First-principles data

In experiments on MgSiO3 (Pbca), the volume is 10.39 Å³/atom (diffraction). When high-temperature clinoenstatite (MgSiO3) (C2/c) is calculated with PET-MAD-S 1.6 (machine-learned potential), the volume per atom is 10.8 Å3/atom.
Experimentally, BaZr0.5Ti0.5O3 (alloy, Pm-3m) has a band gap of 3.3 eV (diffuse reflectance). We ran RPBE on ordered BaZr0.5Ti0.5O3 (Fm-3m, No. 225) and found that its calculated VBM–CBM gap is 2.36 eV.